Simulation summary

Compound	Symmetry	System	Functional	Remark	Result	measured
4H-zinc sulfide	P6_3mc, no. 186	(11-20) face, d_slab = 3.8 Å	DFT (LDA)	-	ionization energy 6.24 eV	ZnS (phase not stated): ionisation energy = 7.6 eV
Co3PdSi4	R3, no. 146	-	DFT-PBE	-	DOS within ~0.4 eV of EF 0.366 states/eV per atom	-
tetragonal NiZn	-	(110) face, d_slab = 9.4 Å	DFT-PBEsol	doubtful	DOS within ~0.2 eV of EF 0.444 states/eV per atom	-
Al	Fm-3m	(311) surface, 6.1 Å film	DFT (LDA)	-	workfunction 4.11 eV	Al (Fm-3m): work function = 4.26 eV
PdNb2Se3S3	-	sheet	DFT-PBE	-	E_form -0.77 eV atom⁻¹	-
titanium dioxide(B)	-	(100) face, d_slab = 17.6 Å	rev-vdW-DF2	-	CBM depth below vacuum 5.01 eV	TiO2 (phase not stated): electron affinity = 4 eV
PdNi3Si4	Pm, no. 6	-	DFT-PBEsol	doubtful: it includes the strain energy of another functional's geometry	E_form -0.56 eV atom⁻¹	-
Cu4Al3	R-3m	(11-20) surface, 4.0 Å film	DFT-r2SCAN	-	DOS within ~0.2 eV of EF 0.329 states/eV per atom	-
Bi4AsTe2Se2Br	Cm, no. 8	-	r2SCAN+rVV10	-	E_form -0.32 eV atom⁻¹	-
YAlO3	R-3c	-	DFT (LDA)	-	V/N 9.7 Å3/atom	YAlO3 (P63/mmc): volume = 12.34 Å³/atom (diffraction)
InAlO3	R32, no. 155	-	DFT-PBEsol	-	K0 201 GPa	-
Sn2GeSi	R3m	neutral Sn vacancy (next to 1 Si and 3 Sn), 28-atom cell	DFT-PBE	-	mean radial displacement of the defect's first coordination shell (positive outward) -0.545 Å; maximum displacement of a host atom from its unrelaxed position 0.656 Å	-
In2AlP3	P3m1, no. 156	V_In^× defect (site 1 of 2), supercell of 24 atoms	DFT-PBE	-	mean radial displacement of the defect's first coordination shell (positive outward) -0.233 Å; maximum displacement of a host atom from its unrelaxed position 0.240 Å	-
Mo2S2SeTe	-	Fe_Mo defect (next to 3 S, 2 Se and 1 Te) in a sheet, dopant: Fe, 8.33%	DFT-PBE	doubtful	ionization energy 4.20 eV	-
MgZnO2	P3m1, no. 156	(11-20) face, d_slab = 4.9 Å	DFT-PBE	-	CBM depth below vacuum 3.51 eV	-
CsAs4F13	I-4, no. 82	V_F^× defect (site 4 of 4), 36-atom supercell, referenced to the pure elements	r2SCAN+D3(BJ)	doubtful: it includes the strain energy of another functional's geometry	E_f 4.59 eV	-